formula	space group	system	theory	remark	result	expt.
Ag3 Au4 Pd1	I4/mmm	(001) biaxial strain, ε = +2.4%	DFT-PBEsol	-	DOS within ~0.2 eV of E_F 0.295 states/eV per atom; energy relative to the unstrained structure 4.900 meV atom⁻¹; average in-plane stress (tensile positive) 1.774 GPa	-
Se	Pm-3m	-	GW (G0W0@PBEsol)	-	calculated band-gap energy 0.00 eV	Se (hexagonal selenium, P3121): band gap = 1.8 eV (quoted experimental value)
Mn1 Ru1	Pm-3m	-	PET-OMat-S (machine-learned potential)	without LO-TO splitting	top zone-centre optical mode 221 cm⁻¹	-
Nb4W	I4/m	-	PBEsol+DMFT	-	maximum PM-phase persistent d-shell moment 0.108 μB; maximum instantaneous local moment of a d shell 1.732 μB; quasiparticle mass renormalization 1.093	-
Mg2GeO4	I4/mmm	-	DFT-PBEsol	without LO-TO splitting	top zone-centre optical mode 786 cm⁻¹	Mg2GeO4 (Fd-3m): highest zone-centre phonon = 777 cm⁻¹ (powder, Raman)
Hg7Cu	Cmmm	-	DFT (r2SCAN)	without LO-TO splitting	top zone-centre optical mode 120 cm⁻¹	-
C3 Ru2 Ta2	C2/m	-	DFT (r2SCAN)	-	bulk modulus K 251 GPa	-
Pt2Cu3Ga2	R3m	-1.5% uniaxial strain along [0001]	DFT-PBEsol	-	DOS within ~0.2 eV of E_F 0.400 states/eV per atom; energy relative to the unstrained structure 2.044 meV atom⁻¹; σ_uniaxial (tensile > 0) -3.182 GPa	-
Fe1 Pt4 Zn1	P4/mmm	(001) biaxial strain, ε = -4.5%	PBEsol+DMFT	-	calculated band-gap energy 0.00 eV	-
Ni1 O4 V1	Imma	(001) biaxial strain, ε = +2.4%	DFT-PBEsol	-	calculated band-gap energy 0.00 eV	-
Ir7 Mn1	I4/mmm	-	hybrid DFT (HSE06)	-	DOS within ~0.4 eV of E_F 0.639 states/eV per atom; highest spin magnetic moment among all atomic sites 4.097 μB	-
V2Au3Zn	P4/mmm	-	WC	not the ground state; doubtful	DOS within ~0.2 eV of E_F 0.968 states/eV per atom	-
Hf2 S2 Se4 V1	P-3m1	[0001] axis strained uniaxially by -0.8%	DFT (LDA)	-	magnetic moment 0.12 μB/atom	-
InSb	Pmna	-	DFT (r2SCAN)	-	length of lattice vector a 5.810 Å; b-axis length 24.56 Å; lattice constant c 3.158 Å; ρ_calc 6.975 g/cc; average nearest-neighbor distance 3.029 Å; minimum distance from Sb to its nearest neighbors 3.022 Å	InSb (F-43m): density = 5.77 g/cm³ (300 K)
scheelite CaWO4	-	-	DFT (r2SCAN)	doubtful	directionally averaged hole effective mass (harmonic mean) 2.161 mₑ	-
Co1 Ge1 Ir1 Si3	R3m	-	RPA@r2SCAN	-	heat of formation -0.26 eV/atom	-
Ru5 W2	R-3m	(0001) biaxial strain, ε = +1.2%	DFT-PBEsol	-	calculated band-gap energy 0.00 eV	-
Na2AuCoO4	Pm	-2% biaxial strain in the (100) plane	hybrid DFT (HSE06)	-	highest spin magnetic moment among all atomic sites 1.781 μB	-
C7H3ClN2O2	P-1	[010] axis strained by +1.6%, remaining dimensions unchanged	r2SCAN+D3(BJ)	-	calculated minimum vertical band gap 2.938 eV	-
Ca2 Ge3 In1 Ir4	P-4m2	[001] axis strained uniaxially by -1.2%	DFT (r2SCAN)	-	volume 18.6 A^3/atom	-
Al1 Cu1 W1	Imma	-	PET-OMAD-S (machine-learned potential)	-	lowest zone-center optical phonon frequency (negative if imaginary) 86.88 cm⁻¹	-
Co1 Ge3 La1	I4mm	(001) biaxial strain, ε = -2%	PET-OMat-S (machine-learned potential)	-	energy relative to the unstrained structure 8.571 meV atom⁻¹; average in-plane stress (tensile positive) -3.793 GPa	-
NiPd3InBi	P3m1	-	DFT (r2SCAN)	-	length of lattice vector a 4.580 Å; lattice constant c 5.608 Å; ρ_calc 11.44 g/cc; average nearest-neighbor distance 2.692 Å	-
Ag1 Br1 Ca1 Te1	R-3m	-	r2SCAN+D3(BJ)	-	heat of formation -1.43 eV/atom	-